First-principles data

compound; space group; case; theory; remark; result; experiment
W2CSi; Pmm2; -; HSE; -; "transverse wave speed cT in a polycrystalline solid 3.029 km s⁻¹; Debye temperature from elastic wave velocities 429.2 K"; -
monoclinic NaY2AgSe4; P2/m; -2% [010] uniaxial strain; r2SCAN0; -; "calculated min. direct gap 3.700 eV; energy difference ΔE with respect to the unstrained lattice 2.947 meV/atom; uniaxial normal stress (compression negative) -1.849 GPa"; -
orthorhombic Rb2PdF3Cl; Amm2; -; HISS; -; calculated min. direct gap 4.801 eV; -
wurtzite GaP; P63mc; +1.5% biaxial strain in the (11-20) plane; GGA-PBEsol; -; "energy difference ΔE with respect to the unstrained lattice 4.859 meV/atom; average in-plane stress (σxx + σyy)/2 (tensile > 0) 2.703 GPa"; -
Al4NP2As; Pmm2; +0.5% uniaxial strain along [001]; GGA-PBEsol; doubtful; "ε∞ (isotropic average) 9.232; directionally averaged long-wavelength refractive index 3.038"; -
tetragonal ZrCuAl5; P4/mmm; -; MS2; -; atomic volume 16.6 Å^3/atom; -
trigonal Ga4Al2PSb5; P3m1; -; r²SCAN; -; E_f -0.24 eV atom⁻¹; -
tetragonal ScSF; P4/nmm; at the lattice parameters of YSF; HSE; -; calculated min. direct gap 1.927 eV; -
C11b molybdenum digermanide; -; -1.2% [100] uniaxial strain; GGA-PBEsol; -; atomic volume 14.7 Å^3/atom; unstrained MoGe2 (Pnma): volume 15.65 Å³/atom (diffraction)
tetragonal VNi2Ag; P4/mmm; at the lattice parameters of VPd2Ag; r2SCAN+rVV10; -; calculated bandgap energy 0.00 eV; -
orthorhombic Co2RhAl3; Cmmm; at the lattice parameters of Ru2RhAl3; HSE; without LO-TO splitting; highest phonon wavenumber at q = 0 (without LO–TO splitting) 333 1/cm; -
rhombohedral KHBr2; R-3m; -; HSE; -; calculated min. direct gap 5.601 eV; -
orthorhombic chlorine azide; Cmc21; 4 GPa; GW (G0W0@PBE); -; calculated min. direct gap 4.921 eV; -
hexagonal iron germanide; -; (10-10) plane strained biaxially by +3%; MACE-MPA-0 (machine-learned potential); -; min. optical phonon freq. at Γ (imag. as negative) 93.28 1/cm; -
GaAlSb2; R3m; +1.2% biaxial strain in the (0001) plane; r²SCAN; -; lattice strain perpendicular to the (0001) planes -0.554 %; -
CSi3; R3m; -; PET-OMAD-S (machine-learned potential); -; min. optical phonon freq. at Γ (imag. as negative) -46.96 1/cm; -